Simulation summary

Task: estimate the HSE06 result for Cu2 S2 Se2 Si1 Zn1 (Fmm2) ((001)-plane biaxial strain: -2%).
Answer: a-axis lattice constant 7.413 Å, cell length b 7.543 Å, cell length c 11.15 Å, ρ_calc 4.714 g/cm^3, mean nearest-neighbour (NN) spacing 2.246 Å and shortest Zn–neighbor distance in the first coordination shell 2.375 Å

Task: estimate the PBEsol result for Rh4Co (C2/m).
Answer: a-axis lattice constant 4.593 Å, cell length b 2.647 Å, cell length c 10.80 Å, ρ_calc 12.02 g/cm^3, mean nearest-neighbour (NN) spacing 2.589 Å and mean Co–neighbor distance (12 nearest neighbors) 2.601 Å

Task: estimate the r²SCAN+D3(BJ) result for HfTe2 (P63mc) (at 6 GPa).
Answer: a-axis lattice constant 3.810 Å, cell length c 12.87 Å, ρ_calc 8.906 g/cm^3, mean nearest-neighbour (NN) spacing 2.826 Å, shortest Hf–neighbor distance in the first coordination shell 2.822 Å and longest center-to-vertex distance in the Hf coordination polyhedron 2.834 Å

Q: What does r²SCAN+rVV10 give for Ge1 Sb2 Sc2 Te7 (P-3m1)?
A: The a-axis lattice constant is 4.202 Å, the cell length c is 24.16 Å, the ρ_calc is 5.840 g/cm^3 and the mean nearest-neighbour (NN) spacing is 2.947 Å.

Experimentally, Ga2Te5 (I4/m) has a = 7.913, c = 6.848 Å (tetragonal) and a density of 5.85 g/cm³ (tetragonal).
Task: estimate the r2SCAN result for Ga₂Te₅ (digallium pentatelluride) (I4/m).
Answer: a-axis lattice constant 8.147 Å, cell length c 6.919 Å, ρ_calc 5.623 g/cm^3 and mean nearest-neighbour (NN) spacing 2.707 Å

Task: estimate the r2SCAN result for PbSi4C (Imm2) (-2.4% uniaxial strain along [010]) (remark: doubtful: the k-mesh, or the interpolation on it, may be too coarse).
Answer: a-axis lattice constant 3.473 Å, cell length c 17.32 Å, shortest C–neighbor distance in the first coordination shell 1.965 Å and longest center-to-vertex distance in the C coordination polyhedron 1.965 Å

Q: What does HSE06 give for Be1 Mn1 O4 Zn2 (I-42m) (-2.4% axial strain in the [110] direction)?
A: The a-axis lattice constant is 4.430 Å, the cell length c is 8.637 Å, the ρ_calc is 5.070 g/cm^3, the mean nearest-neighbour (NN) spacing is 1.786 Å, the shortest Zn–neighbor distance in the first coordination shell is 1.971 Å and the longest center-to-vertex distance in the Zn coordination polyhedron is 1.971 Å.

Task: estimate the r2SCAN result for GaAl3P2Sb2 (P-4m2) (+2% uniaxial strain along [001]).
Answer: a-axis lattice constant 4.095 Å, cell length c 11.79 Å, ρ_calc 3.832 g/cm^3, mean nearest-neighbour (NN) spacing 2.498 Å, shortest P–neighbor distance in the first coordination shell 2.431 Å and longest center-to-vertex distance in the P coordination polyhedron 2.436 Å

Task: estimate the PBEsol result for Cd3 Hg1 S4 Sn4 (Cm) (-1% axial strain in the [001] direction).
Answer: a-axis lattice constant 11.99 Å, cell length b 7.956 Å, cell length c 7.155 Å, ρ_calc 6.550 g/cm^3, mean nearest-neighbour (NN) spacing 2.670 Å and shortest Cd–neighbor distance in the first coordination shell 2.685 Å

Task: estimate the HSE06+D3 result for Al1 Cl1 Hg1 S1 (P3m1).
Answer: a-axis lattice constant 3.617 Å, cell length c 9.721 Å, ρ_calc 4.449 g/cm^3 and mean nearest-neighbour (NN) spacing 2.515 Å

Q: What does r2SCAN give for Si1 V5 (Cmmm) (under 1.5 GPa pressure)?
A: The a-axis lattice constant is 4.065 Å, the cell length b is 12.25 Å, the cell length c is 3.114 Å, the ρ_calc is 6.057 g/cm^3, the mean nearest-neighbour (NN) spacing is 2.530 Å and the shortest V–neighbor distance in the first coordination shell is 2.498 Å.

In the lab, Mn2AlB2 (orthorhombic Fe2AlB2-type MAB phase, Cmmm) shows a = 2.918, b = 11.038, c = 2.893 Å (single crystal, on the paper's own axes).
Task: estimate the r2SCAN result for manganese aluminum boride MAB phase (Cmmm) (-2% axial strain in the [100] direction).
Answer: a-axis lattice constant 2.811 Å, cell length b 11.14 Å, cell length c 2.823 Å, ρ_calc 5.951 g/cm^3, mean nearest-neighbour (NN) spacing 1.986 Å and shortest Mn–neighbor distance in the first coordination shell 2.093 Å